r2SCAN+rVV10 run on Cd7Hg24CuSe32 in Cm finished: B_0 = 53 GPa
r2SCAN+rVV10 run on In4Se3S2 in C2/m finished: atomic volume = 28.4 A^3/atom
hybrid DFT (HSE06) run on calcium stannate in Pnma finished: calculated E_g^dir = 4.32 eV, calculated band gap including spin-orbit coupling = 4.23 eV, density ρ = 5.57 g/cm3, energy above the convex hull of competing phases = -9 meV atom⁻¹; vs measured: band gap = 4.6 eV (powder, diffuse reflectance), density = 5.572 g/cm³ (perovskite type, X-ray cell volume)
r2SCAN+rVV10 run on Ag5Mg5Sr2 in Pmmm finished: rigidity modulus = 23 GPa, Young's modulus = 59 GPa
DFT (r2SCAN) run on Al5Ag2 in R-3m finished: B_0 = 98 GPa
DFT (r2SCAN) run on Sc4GeTe3 in Cmmm finished: atomic volume = 24.5 A^3/atom
DFT (PBEsol) run on Al2CoMn in I4/mmm finished: formation energy = -0.33 eV per atom
G0W0 with spin-orbit coupling run on HfTeO5 in C2/c finished: calculated E_g = 4.58 eV
DFT (r2SCAN) run on MoLa2N3 in Immm finished: rigidity modulus = 80 GPa, Young's modulus = 205 GPa
DFT (r2SCAN) run on IrCa4O6(11-20) in R-3c finished: molecular H2 adsorption energy (DFT, r2SCAN) = -0.12 eV
DFT (r2SCAN) run on IrHf23N12 in Pmm2, nonmagnetic calculation finished: formation energy = -1.28 eV per atom
HSE06 with spin-orbit coupling where it matters, at 300 K run on HgAg2GeTe2Se2 in C2 finished: m*_DOS,h (HSE06) = 0.43 m₀
hybrid DFT (HSE06) run on SnCa6O8 in Fm-3m finished: calculated E_g^dir = 4.92 eV
DFT (r2SCAN) run on Ga2GeS in I-42d finished: atomic volume = 22.1 A^3/atom
DFT (r2SCAN) run on Lu2Ba3O6 in I4/mmm, neutral O monovacancy (V_{O}) finished: vacancy-induced Δμ_tot = 0.00 Bohr magnetons
DFT (r2SCAN) run on Ga2MgTh2 in P4/mbm finished: atomic volume = 25.1 A^3/atom